Simulation summary

Q: What does r2SCAN+rVV10 give for CsCuS (space group Cmcm)?
A: The atomic volume is 33 Å³ per atom.

Task: estimate the HSE06 result for PdS₂ (space group Pbca).
Answer: atomic volume 22 Å³ per atom
Experiment gives PdS2 (Pbca) a volume of 18.99 Å³/atom (diffraction).

Task: estimate the r²SCAN result for IrGa₃ (space group P6₃/mmc).
Answer: atomic volume 16 Å³ per atom

Q: What does r²SCAN give for ScS (space group P63/mmc)?
A: The atomic volume is 18 Å³ per atom.
Measurements on ScS (Fm-3m) find a volume of 17.23 Å³/atom (diffraction).

Q: What does r²SCAN give for SrNi₂Sb₂ (space group I4/mmm)?
A: The atomic volume is 21 Å³ per atom.

Task: estimate the r²SCAN result for Th₂CoAl₃ (space group R-3m).
Answer: atomic volume 20 Å³ per atom

Task: estimate the r²SCAN result for AgCrSe2 (space group R-3m).
Answer: atomic volume 20 Å³ per atom
Experiment gives AgCrSe2 (R3m) a volume of 20.74 Å³/atom (300 K, diffraction).

Q: What does r²SCAN give for LiPt₂Zn (space group P4/mmm)?
A: The atomic volume is 13 Å³ per atom.

Q: What does HSE06 give for NaAcPo₂ (space group R-3m)?
A: The atomic volume is 40 Å³ per atom.

Q: What does HSE06 give for BiNbO4 (space group Pnna)?
A: The atomic volume is 14 Å³ per atom.
In experiments on it, the volume is 13.83 Å³/atom (diffraction).

Q: What does r²SCAN give for LiLuSe2 (space group P3m1)?
A: The atomic volume is 24 Å³ per atom.

Task: estimate the r²SCAN result for CsPd2P2 (space group P4/mmm).
Answer: atomic volume 24 Å³ per atom

Task: estimate the PBEsol result for MgZn₇ (space group P-6m2).
Answer: atomic volume 15 Å³ per atom

Q: What does r²SCAN give for ZnAl2As4 (space group Pna21)?
A: The atomic volume is 23 Å³ per atom.

Task: estimate the r²SCAN result for BaZnPb3 (space group Pm-3m).
Answer: atomic volume 33 Å³ per atom

Task: estimate the r²SCAN result for Rb₂AgI₃ (space group P-62m).
Answer: atomic volume 49 Å³ per atom
When Rb2AgI3 (Pnma) is measured, the volume is 41.90 Å³/atom (diffraction).